Simulation summary

When zinc-blende BeSe (at 8 gigapascals) is calculated with GGA-PBEsol, the lattice constant a is 4.986 Å, the density is 4.714 g/cm³, the mean distance to the nearest neighbour is 2.159 Å, the shortest distance from Se to its first shell of neighbours is 2.159 Å, the longest distance from Se to its first shell of neighbours is 2.159 Å and the change in volume is -8.132 %. Measurements on BeSe (sphalerite, F-43m) at ambient pressure find a = 5.139 Å (298 K) and a density of 4.315 g/cm³. When cubic perovskite CsCdBr$_3$ is calculated with GGA-PBEsol, the lattice constant a is 5.488 Å, the density is 4.873 g/cm³ and the mean distance to the nearest neighbour is 2.971 Å. Experimentally, CsCdBr3 (Pm-3m) has a = 5.33 Å (diffraction). Experimentally, CsCdBr3 (hexagonal, P63/mmc) has a density of 4.77 g/cm³. When BeTe in F-43m (at 6 GPa) is calculated with GGA-PBEsol, the lattice constant a is 5.454 Å, the density is 5.593 g/cm³, the mean distance to the nearest neighbour is 2.362 Å, the shortest distance from Te to its first shell of neighbours is 2.362 Å, the longest distance from Te to its first shell of neighbours is 2.362 Å and the change in volume is -7.975 %. In experiments on BeTe (F-43m) at ambient pressure, the density is 5.09 g/cm³. In experiments on BeTe (sphalerite, F-43m) at ambient pressure, a = 5.626 Å (298 K). We ran GGA-PBEsol on NiAs-type ScTe in No. 194 (uniaxially strained by +1.2% along [0001]) and found that its lattice constant a is 4.021 Å, its lattice constant c is 7.023 Å, its density is 5.829 g/cm³, its mean distance to the nearest neighbour is 2.910 Å, its shortest distance from Te to its first shell of neighbours is 2.910 Å and its longest distance from Te to its first shell of neighbours is 2.910 Å. As measured, unstrained ScTe (NiAs type, P63/mmc) has a = 4.12, c = 6.748 Å. As measured, unstrained ScTe (hexagonal, P63/mmc) has a density of 5.65 g/cm³ (298 K). When SrPd$_2$P$_2$ in No. 139 is calculated with GGA-PBEsol, the lattice constant a is 4.204 Å, the lattice constant c is 9.708 Å, the density is 7.014 g/cm³ and the mean distance to the nearest neighbour is 2.521 Å. In experiments on it, a = 4.241 Å (ThCr2Si2 type, X-ray powder diffraction). We ran r²SCAN on TiS in No. 187 and found that its lattice constant a is 3.266 Å, its lattice constant c is 3.212 Å, its density is 4.474 g/cm³ and its mean distance to the nearest neighbour is 2.477 Å. When it is measured, a = 3.287, c = 3.21 Å (powder). When TiS (hexagonal, P63/mmc) is measured, the density is 4.46 g/cm³ (theoretical density). We ran GGA-PBEsol on wurtzite ZnTe in No. 186 and found that its lattice constant a is 4.280 Å, its lattice constant c is 7.047 Å, its density is 5.732 g/cm³, its mean distance to the nearest neighbour is 2.627 Å, its shortest distance from Zn to its first shell of neighbours is 2.627 Å and its longest distance from Zn to its first shell of neighbours is 2.632 Å. Experimentally, it has a = 4.31, c = 7.09 Å (wurtzite, 298 K). Experimentally, ZnTe (sphalerite type, F-43m) has a density of 5.641 g/cm³ (298 K, X-ray diffraction). When C15 LaPt$_2$ in No. 227 is calculated with GGA-PBEsol, the lattice constant a is 7.748 Å, the density is 15.11 g/cm³ and the mean distance to the nearest neighbour is 2.897 Å. Experiment gives it a = 7.774 Å (diffraction). We ran GGA-PBEsol on ZnAl$_2$O$_4$ spinel (at 12 gigapascals) and found that its lattice constant a is 7.957 Å, its density is 4.834 g/cm³, its mean distance to the nearest neighbour is 1.891 Å, its shortest distance from Al to its first shell of neighbours is 1.888 Å, its longest distance from Al to its first shell of neighbours is 1.888 Å and its change in volume is -5.135 %. In the lab, ZnAl2O4 (Fd-3m) at ambient pressure shows a density of 4.5 g/cm³. In the lab, ZnAl2O4 (gahnite, spinel, Fd-3m) at ambient pressure shows a = 8.085 Å (299 K, X-ray diffraction). When MgZnTe2 in P-4m2 (+0.5% biaxial strain in the (001) plane) is calculated with GGA-PBEsol, the lattice constant a is 4.424 Å, the lattice constant c is 6.281 Å, the density is 4.658 g/cm³, the mean distance to the nearest neighbour is 2.684 Å, the shortest distance from Te to its first shell of neighbours is 2.654 Å and the longest distance from Te to its first shell of neighbours is 2.774 Å. When half-Heusler TiCoSb in No. 216 is calculated with GGA-PBEsol, the lattice constant a is 5.817 Å, the density is 7.711 g/cm³, the mean distance to the nearest neighbour is 2.519 Å, the shortest distance from Sb to its first shell of neighbours is 2.519 Å and the longest distance from Sb to its first shell of neighbours is 2.519 Å. As measured, it has a = 5.883 Å (C1b half-Heusler, X-ray powder diffraction). When Ti in No. 225 (-0.8% (111) biaxial strain) is calculated with GGA-PBEsol, the lattice constant a is 4.044 Å, the density is 4.808 g/cm³, the mean distance to the nearest neighbour is 2.846 Å, the shortest distance from Ti to its first shell of neighbours is 2.846 Å, the longest distance from Ti to its first shell of neighbours is 2.873 Å and the strain normal to the (111) plane is 0.646 %. In the lab, Ti (fcc, Fm-3m) shows a = 4.02 Å (film, nanostructure, nanocrystalline, initial growth stage, ion-beam sputtered). In the lab, unstrained Ti (α (hcp), P63/mmc) shows a density of 4.54 g/cm³ (293 K). When CaZn$_2$Sb$_2$ in No. 164 (at 1.5 gigapascals) is calculated with r²SCAN, the lattice constant a is 4.407 Å, the lattice constant c is 7.383 Å, the density is 5.541 g/cm³, the mean distance to the nearest neighbour is 2.773 Å, the shortest distance from Ca to its first shell of neighbours is 3.176 Å and the longest distance from Ca to its first shell of neighbours is 3.176 Å. In experiments on CaZn2Sb2 (trigonal CaAl2Si2 type, P-3m1) at ambient pressure, a = 4.434, c = 7.449 Å (173 K, single crystal x-ray diffraction). We ran GGA-PBEsol on CsNaS in No. 129 (at 1 gigapascals) and found that its lattice constant a is 4.680 Å, its lattice constant c is 7.719 Å, its density is 3.692 g/cm³, its mean distance to the nearest neighbour is 3.017 Å, its shortest distance from Na to its first shell of neighbours is 2.793 Å and its longest distance from Na to its first shell of neighbours is 2.793 Å. In experiments on CsNaS (P4/nmm) at ambient pressure, a = 4.821, c = 7.856 Å (diffraction). When AgCuSn2 in P-3m1 is calculated with GGA-PBEsol, the lattice constant a is 4.206 Å, the lattice constant c is 5.308 Å, the density is 8.351 g/cm³ and the mean distance to the nearest neighbour is 2.669 Å. When LaZn in No. 221 (at 2 gigapascals) is calculated with GGA-PBEsol, the lattice constant a is 3.645 Å, the density is 7.003 g/cm³, the mean distance to the nearest neighbour is 3.157 Å, the shortest distance from La to its first shell of neighbours is 3.157 Å, the longest distance from La to its first shell of neighbours is 3.157 Å and the change in volume is -3.429 %. Experimentally, LaZn (Pm-3m) at ambient pressure has a = 3.76 Å (diffraction).